According to AM05, Cs2SN2 in R-3m has a volume of 28.6 Å^3/atom.

At the HISS level, LaH2I in R-3m (+3% shear strain between [11-20] and [1-100]) shows a calculated band gap E_g of 3.43 eV.

According to PET-OMat-S (machine-learned potential), the sodium phosphide Na3P in P6/mmm has a volume of 31.1 Å^3/atom. In experiments on Na3P (P63/mmc), the volume is 23.32 Å³/atom (165 K, diffraction).

According to revTPSS, BaPtGa2 intermetallic in R-3m has a D(E) averaged from about 0.2 eV below to about 0.2 eV above E_F of 0.810 states/eV per atom and a mean Fermi velocity ⟨v_F⟩ of 4.472 10⁵ m/s.

According to r²SCAN, YLuGe2O7 in C2 has a mean bond length at the Lu site for 6-fold coordination of 2.216 Å and a mean bond length at the Y site for 6-fold coordination of 2.288 Å.

According to PBEsol, zinc-blende SiGe (at 3 GPa) has a volume of 20.5 Å^3/atom.

At the HSE06+D3(BJ) level, In2Sb2SeSTe4 in Cm shows an InSbSeTe2–InSbSTe2 mixing energy (C2/m endmembers as reference) of 4.049 meV/atom.

At the AM05 level, Co2AgAl in P3m1 (+2% uniaxial strain along [1-100], other dimensions held) shows a magnetic moment per atom of 0.81 μ_B/atom.

At the PBEsol level, the cesium iridium sulfide CsIrS2 in R3m shows an elastic Debye temperature θ_D of 282.0 K.

At the HSE06+D3 level, SiCl3 in R-3 (at 6 GPa) shows a length of lattice vector a of 5.712 Å, a cell length c of 18.90 Å, a ρ of 2.507 g/cc, a mean NN distance of 2.008 Å, a distance from silicon to the closest atom in its first coordination shell of 2.008 Å and a first-shell Si bond distance (max.) of 2.008 Å.

At the r²SCAN level, the cesium lithium vanadium oxide CsLi2VO4 in I-42m shows an effective mass of electrons of 2.95 mₑ.

According to HSE06, InAl2P2Bi in P3m1 (on the lattice of InAl2P2Sb) has a D(E) averaged from about 0.2 eV below to about 0.2 eV above E_F of 0.154 states/eV per atom.

At the TM level, Ir3Ga2Al in P4/mmm (remark: doubtful: the cell isn't fully relaxed) shows a D(E) averaged from about 0.2 eV below to about 0.2 eV above E_F of 0.361 states/eV per atom.

According to r²SCAN, CuAu-ordered GaAlN2 (at 10 GPa) has a relative change in volume ΔV/V_0 of -4.381 %.

According to PBEsol, MgZn3Ge4As8 in P1 (remark: without LO-TO splitting) has a highest phonon wavenumber at q = 0 (without LO–TO splitting) of 310 cm⁻¹.

At the PET-OMAD-S (machine-learned potential) level, InGaAlP3 in P3m1 (+1.5% biaxial strain in the (0001) plane) shows a κ_l,avg (300 K) of 29.09 W/mK, a lattice contribution to the thermal conductivity normal to the c axis at room temperature of 33.48 W/mK, a phonon thermal conductivity along the c-axis at room temperature of 20.31 W/mK and a directionally averaged lattice thermal conductivity at room temperature without isotope scattering of 29.47 W/mK.